| formula | space group | system | functional | remark | result | expt. |
|---|---|---|---|---|---|---|
| VNI | - | 2D slab | PW91 | - | calculated E$_g$ 0.0 eV | - |
| VMoO5 | P4/n | - | r2SCAN | - | largest local magnetic moment (spin contribution) 0.933 μB | ordered moment 0.41 μB (for V, 2 K, neutron powder diffraction) |
| rhombohedral SnGe$_2$N$_4$ | R3m, No. 160 | +1.2% shear strain between [1-100] and [11-20] | PBEsol | doubtful | reciprocal of the direction-averaged inverse hole effective mass 1.141 m_e | - |
| wurtzite-derived orthorhombic ZnSnN$_2$ | Pna2$_1$, No. 33 | - | PBE0@PBE | - | calculated E$_g$ 2.0 eV | - |
| trigonal Al$_2$B$_4$N$_5$As | P$\bar{3}$m1, No. 164 | on the lattice of Al2B4N5P | PBE+D3(BJ) | - | electronic DOS in a window of about ±0.4 eV centered on the Fermi energy 0.232 states/eV per atom | - |
| trigonal YTiZr$_2$ | P3m1, No. 156 | - | PBE | - | calculated E$_g$ 0.0 eV | - |
| B2 RuAl | Pm$\bar{3}$m, No. 221 | at 3 GPa | PET-MAD-S 1.6 (machine-learned potential) | without LO-TO splitting | top zone-centre optical mode 330 cm⁻¹ | - |
| cubic Li$_2$NaSb | Fm$\bar{3}$m, No. 225 | on the lattice of Li2NaBi | PBEsol0 | - | calculated E$_g$ 1.9 eV | - |